Simulation summary

Crystal  Symmetry  lab value  Method  Volume [Å^3/atom]
Y(OH)2Br  P2_1/m, No. 11  -  rev-vdW-DF2  13
YCrB4-type YbAlB4  -  volume = 9.93 Å³/atom (298 K, diffraction)  r2SCAN  10
KBaSb  P6_3/mmc, No. 194  -  r2SCAN+rVV10  38
YOI  P4/nmm, No. 129  -  r2SCAN+rVV10  24
RbBSe3  P2_1/c, No. 14  volume = 26.77 Å³/atom (diffraction)  r2SCAN+rVV10  26
CaFeN  P4_2/mmc, No. 131  -  r2SCAN  16
Tl2Pb5F12  I4/mmm  -  r2SCAN+rVV10  18
Sc4Os7Ge6  Im-3m, No. 229  -  r2SCAN  16
MgGa3Ge  P4/nmm  -  r2SCAN  19
PdS  P4_2/mmc, No. 131  PdS (P42/m): volume = 17.07 Å³/atom (diffraction)  r2SCAN  19
ZnH4C4O4  C2, No. 5  volume = 10.35 Å³/atom (293 K, diffraction)  r2SCAN  10
Li2CoP2  P-4m2, No. 115  -  r2SCAN  15
SbAs  P2_13, No. 198  SbAs (R-3m): volume = 25.35 Å³/atom (diffraction)  r2SCAN  29
NaBaSb  P63/mmc  -  PBE  35
Cs2SnCl4  Aea2, No. 41  -  r2SCAN+rVV10  37
hexagonal LaBr3  -  volume = 30.98 Å³/atom (diffraction)  r2SCAN  32
Li5Sr2Sb4  Immm  -  r2SCAN+rVV10  24
PrCu2In  Fm-3m  volume = 19.40 Å³/atom (diffraction)  r2SCAN  19
Ba4N2IBr  R-3m, No. 166  -  r2SCAN+rVV10  30
Al2CF2  P-3m1  -  r2SCAN+D4  13
TaNbCCl2  P3m1, No. 156  -  r2SCAN+rVV10  17
RhIrO4  P2_1/c, No. 14  -  r2SCAN  10
SrYHg2  Fm-3m, No. 225  -  PBE  29
3R-WSe2  -  WSe2 (P63/mmc): volume = 20.15 Å³/atom (diffraction)  r2SCAN+D4  21
CsGeH3  R3m, No. 160  -  r2SCAN  20
ZrCl2  P6_3/mmc, No. 194  ZrCl2 (R3m): volume = 21.33 Å³/atom (diffraction)  r2SCAN+D4  22
TaVH3  Cmme, No. 67  -  r2SCAN  8
MgPtBi  F-43m, No. 216  -  r2SCAN  23
KTaOCl3  P2/m, No. 10  -  r2SCAN  26
BaIn2Br4  Pmn21  -  r2SCAN+rVV10  33
Lu3ScPb2Te2  P3m1, No. 156  -  r2SCAN  28
LiCaCu2N2  P-4m2, No. 115  -  r2SCAN  13